First-principles data

tetragonal Fe2Co3Ni3 in P-4m2 by DFT (PBEsol) → density of states within about 0.2 eV of the Fermi level 0.791 states/eV per atom, spin polarisation near the Fermi level -57.40 %, largest spin moment on one atom 2.772 μB
monoclinic Ti3NiSi4 in Pm, +1.5% [001] uniaxial strain, lateral dimensions fixed by DFT (PBE) → density of states within about 0.2 eV of the Fermi level 0.593 states/eV per atom, energy relative to the unstrained cell 1.426 meV/atom, uniaxial stress, positive in tension 2.244 GPa
tetragonal CdZn2PSb in P4mm by DFT (PBEsol) → density of states within about 0.2 eV of the Fermi level 0.365 states/eV per atom
tetragonal Nb4CN2 in I4/mmm by DFT (PBE) → density of states within about 0.2 eV of the Fermi level 0.473 states/eV per atom
orthorhombic Ag2CuSn in Pmm2 by LAK → density of states within about 0.2 eV of the Fermi level 0.257 states/eV per atom
tetragonal Pb2ZrNbO6 in P4/mmm, +1.5% axial strain in the [110] direction by LAK → density of states within about 0.2 eV of the Fermi level 0.341 states/eV per atom
tetragonal ZnAl2 in I4/mmm, under an applied pressure of 4 GPa by DFT (PBEsol) → density of states within about 0.2 eV of the Fermi level 0.355 states/eV per atom, mean Fermi velocity 12.78 10⁵ m/s
Hf2Ti3N5 in R-3m, +2.4% uniaxial strain along [0001] by DFT (PBE) → density of states within about 0.2 eV of the Fermi level 0.383 states/eV per atom
Ta2MoN3 in P-6m2, at 4 GPa by DFT (PBEsol) (remark: doubtful: the average over energy may be far from the value at the Fermi level itself, and can even change the other way) → density of states within about 0.2 eV of the Fermi level 0.370 states/eV per atom
orthorhombic CrTiS4 in Cmmm by DFT (PBE) → density of states within about 0.2 eV of the Fermi level 0.415 states/eV per atom, spin polarisation near the Fermi level 73.63 %, largest spin moment on one atom 2.293 μB
AuIn8Sb in C222, on the lattice of AuSn8Sb by DFT (r2SCAN) → density of states within about 0.2 eV of the Fermi level 0.413 states/eV per atom
ZnPb in P-6m2, on the lattice of CdPb by revTPSS → density of states within about 0.2 eV of the Fermi level 0.471 states/eV per atom
rhombohedral WMo in R3 by DFT (PBEsol) → density of states within about 0.2 eV of the Fermi level 0.501 states/eV per atom
SrCr2As2 in I4/mmm by BLYP → density of states within about 0.2 eV of the Fermi level 0.703 states/eV per atom, largest spin moment on one atom 2.462 μB; vs lab value: ordered moment = 1.9 μB (for Cr, give or take 0.1, at 12 K, by neutron diffraction, on a polycrystal)
rhombohedral Sb3Ga2P4As in R3m by PBE+D3(BJ) → density of states within about 0.2 eV of the Fermi level 0.171 states/eV per atom
NbMoO5 in Amm2, at 8 GPa by rev-vdW-DF2 → density of states within about 0.2 eV of the Fermi level 0.295 states/eV per atom, spin polarisation near the Fermi level 8.89 %, largest spin moment on one atom 0.452 μB